First-principles data

We ran r2SCAN, from the Fermi surface on ZrBr [#166] and found that its average plasma frequency is 0.53 eV.

When RbHgAuSe$_{2}$ [#49] is calculated with HSE, the theoretical lowest direct bandgap is 2.65 eV.

When PbGe$_{2}$S$_{4}$ [#40] is calculated with r2SCAN+rVV10, the net magnetization is 0.00 Bohr magnetons per atom.

We ran r²SCAN on Na$_{2}$CaHfO$_{4}$ [#5] and found that its E$_{form}$ is -2.87 eV per atom.

We ran r²SCAN on Y$_{3}$TcRuSi$_{3}$ [#36] and found that its average volume per atom is 19.5 Å^3/atom.

We ran r2SCAN+rVV10, averaged at 300 K on LiYNiSn [#216] and found that its ⟨m$_{h}$*⟩ is 0.34 m₀.

When NbPt [#123] is calculated with r²SCAN, the E$_{form}$ is -0.71 eV per atom.

When RaSiO$_{3}$ [#36] is calculated with r²SCAN, the theoretical band gap E$_{g}$ is 4.51 eV.

When La$_{2}$MgTiO$_{6}$ [#11] is calculated with r²SCAN, the theoretical band gap E$_{g}$ is 3.35 eV.

When MoSi$_{2}$O$_{7}$ [#5] is calculated with r²SCAN, the E$_{form}$ is -2.58 eV per atom.

We ran r²SCAN on Zn$_{3}$Al$_{4}$Zr$_{3}$N$_{10}$ [#160] and found that its E$_{form}$ is -1.29 eV per atom.

Measurements on MoC (P-6m2) find a density of 8.774 g/cm³ (WC type, 298 K, theoretical, from lattice constants). We ran r²SCAN on gamma-MoC and found that its crystallographic density D$_{x}$ is 8.67 g/cm3, its decomposition energy (negative if stable) is -60 meV/atom, its cohesive energy is 6.78 eV per atom and its density of states at the Fermi level is 0.19 per eV per atom.

In experiments on Cu3VO4 (I-42m), the optical gap is 1.17 eV (roughly, at an unstated temperature, by diffuse reflectance, on a powder). When Cu$_{3}$VO$_{4}$ [#8] is calculated with HSE, the theoretical lowest direct bandgap is 2.15 eV.

We ran r²SCAN on LiVN$_{2}$ [#122] and found that its E$_{form}$ is -1.00 eV per atom.

Experiment gives NaSbTe2 (alloy, Fm-3m) a band gap of 0.47 eV. When NaSbTe$_{2}$ [#15] is calculated with HSE, the theoretical lowest direct bandgap is 0.77 eV.

We ran r2SCAN+rVV10 on Si7AsH7 [P1] and found that its electron DOS mass is 0.86 m₀, its smallest principal value of the conduction-band effective mass tensor is 0.21 m₀, its heaviest principal electron mass is 3.66 m₀, its splitting between the lowest and next conduction bands at the conduction band minimum is 0.62 eV, its hole density-of-states effective mass is 0.84 m₀ and its maximum eigenvalue of the hole effective-mass tensor is 3.78 m₀.